Simulation summary

A sheet of Ge2SSe [Pmc21] (1 layer) was studied in rev-vdW-DF2 (remark: doubtful), where its b lattice parameter equals 4.272 Å.
A neutral N interstitial in β-MoB2 [R-3m] (24-atom cell) was studied in r2SCAN meta-GGA, where its density of states N(E) averaged over approximately EF ± 0.4 eV equals 0.208 states/eV per atom.
TiNbRu2 [P4/mmm] was studied in GGA-PBEsol, where its density of states N(E) averaged over approximately EF ± 0.2 eV equals 0.753 states/eV per atom and its average Fermi velocity equals 3.534 10⁵ m/s.
Within WC, a neutral P interstitial in Cu3PS4 [Pmn21] (32-atom cell, from the pure elements) (remark: doubtful: it includes the strain energy of another functional's geometry) is found to have an E_f of 1.7 eV.
The neutral aluminum vacancy (next to 3 As and 1 Sb) in ordered Ga0.25Al0.75As0.5Sb0.25P0.25 [Pm] (supercell size: 32 atoms) was studied in PBE0, where its calculated energy gap between occupied and unoccupied states equals 0.000 eV and its maximum site-projected spin moment equals 0.111 μ_B.
Within GGA-PBEsol, phosphorus incorporated on the sulfur sublattice in ordered MgS0.5Se0.5 [C2/m] (-2.4% equibiaxial strain in (11-20) ∥ cubic {110}, replacing 1 in every 9) (remark: doubtful: the moment doesn't fit the electron count, so bands are partly filled on this k-mesh) is found to have a total magnetization of the cell of 0.889 μ_B and a maximum site-projected spin moment of 0.207 μ_B.
Within LAK, rock-salt NbC [Fm-3m] is found to have a density of states N(E) averaged over approximately EF ± 0.4 eV of 0.332 states/eV per atom.
Within vdW-DF-cx, the (010) surface of Ba3Al2Si2 [Immm] (5.1 Å film) is found to have a density of states N(E) averaged over approximately EF ± 0.2 eV of 0.570 states/eV per atom.
Scandium incorporated on the hafnium sublattice in C15 HfV2 [Fd-3m] (site fraction 1/8) was studied in GGA-PBEsol, where its lattice parameter a equals 7.240 Å, its average distance from the dopant site to its 16 nearest neighbors equals 3.106 Å and its change in cell volume per atom equals 1.075 %.
Al was studied in vdW-DF-cx, where its volume per atom equals 16 Å³/atom. In experiments on Al (Fm-3m), the volume is 16.41 Å³/atom (diffraction).
Within PBE+D3(BJ), AgBi2S3Br(010) [P21/m] (4.0-Å-thick slab) is found to have a calculated band-gap energy of 1.5 eV.
TaGe2 [P6222] was studied in MACE-MPA-0 (machine-learned potential), where its volume per atom equals 16 Å³/atom. Experimentally, TaGe2 (P6222) has a volume of 15.79 Å³/atom (diffraction).
The (100) surface of SiGeN2O [P21] (19.3 Å film) was studied in GGA-PBE, where its calculated band-gap energy equals 2.9 eV.
L10 NiPd(110) (11.5-Å-thick slab) was studied in EAM (force field), where its surface energy γ equals 1.6 J/m2.
NaSb(001) [P21/c] (11.2-Å-thick slab) was studied in HSE06@PBE, where its ionization potential equals 3.8 eV.
CaMg2Sb2(0001) [P-3m1] (7.5-Å-thick slab) was studied in GGA-PBEsol, where its ionization potential equals 4.0 eV.
A sheet of 3R-MoSe2 [R3m] (3 layers) was studied in HSE06@PBE (remark: doubtful), where its ionization potential equals 5.1 eV.
The (010) surface of TaNbP4 [Cm] (9.7 Å film) was studied in GGA-PBEsol, where its electron work function equals 4.5 eV.
Within vdW-DF, tin incorporated on the aluminum sublattice in AgAlTe2 [I-42d] (x_Sn = 10%) (remark: doubtful: the moment doesn't fit the electron count, so bands are partly filled on this k-mesh) is found to have a total magnetization of the cell of 0.750 μ_B and a maximum site-projected spin moment of 0.117 μ_B.
Within rev-vdW-DF2, MnPSe3 [C2/m] is found to have a lattice parameter a of 6.298 Å, a b lattice parameter of 10.91 Å, a unit-cell parameter c of 6.947 Å, a density ρ of 4.700 g/cc, a nearest-neighbor distance averaged over all atoms of 2.323 Å and a β (conventional cell) of 107.2 degrees.
Within GGA-PBEsol, a slab cut parallel to the (110) plane of SrTe (around 9 angstroms thick, outermost strontium swapped out for lead) is found to have an ionization potential of 5.1 eV.
Within GGA-PBEsol, a 2D sheet of HfS2 is found to have an average in-plane Young's modulus of the sheet of 82.41 N/m.
A 2D sheet of Sb3GaSe2Te4 [Cm] (2-layer stack) was studied in PBE+D3(BJ) (remark: doubtful), where its ionization potential equals 4.6 eV.
tetragonal SrHfO3 [I4/mcm] was studied in revPBE, where its volume per atom equals 14 Å³/atom.